| Formula | Symmetry | System | Method | Result | experiment |
|---|---|---|---|---|---|
| tetragonal ordered Al₀.₅In₀.₅N | P4/mmm, #123 | - | PET-OMat-S (machine-learned potential) | G_VRH 121.3 GPa; aggregate Young's modulus Y (VRH) 299.1 GPa; C11 377.7 GPa; C12 45.16 GPa; C13 135.9 GPa; C33 292.8 GPa | - |
| ZnHgSeTe | Pmm2 | - | PET-OMat-S (machine-learned potential) | K0 42 GPa | - |
| HfSi7C8 | Pm | - | GGA-PBEsol | G_VRH 125.7 GPa; aggregate Young's modulus Y (VRH) 313.4 GPa; Poisson's ratio (Hill) 0.247; aggregate compressional wave velocity VP 9.159 km/s; transverse acoustic velocity vT in polycrystalline form 5.309 km/s | - |
| monoclinic ordered In₀.₅Al₁.₅O₃ | Pm, #6 | - | MACE-MPA-0 (machine-learned potential) | G_VRH 35.13 GPa; aggregate Young's modulus Y (VRH) 97.05 GPa; Poisson's ratio (Hill) 0.381; aggregate compressional wave velocity VP 6.497 km/s; transverse acoustic velocity vT in polycrystalline form 2.845 km/s; ΘD (elastic) 427.9 K | - |
| trigonal Ga₂AlPAs₂ | P3m1, #156 | -1.5% isotropic strain within the (112̄0) plane | DFT-LDA | V/N 21.0 A^3/atom | - |
| PdNi3Ge2Si2 | Pm | - | GGA-PBEsol | V/N 13.2 A^3/atom | - |
| monoclinic NbWMoS₆ | Cm, #8 | -1% isotropic strain within the (100) plane | GFN1-xTB (tight binding) | electronic density of states near the Fermi level (within about 0.2 eV) 0.652 states/eV per atom | - |
| gamma-Si₃N₄ | - | -1.6% isotropic strain within the (110) plane | GFN1-xTB (tight binding) | calculated lowest direct band-gap energy E_dir 4.378 eV | unstrained Si3N4 (cubic spinel, Fd-3m): band gap 4.8 eV (powder, soft X-ray absorption and emission spectroscopy) |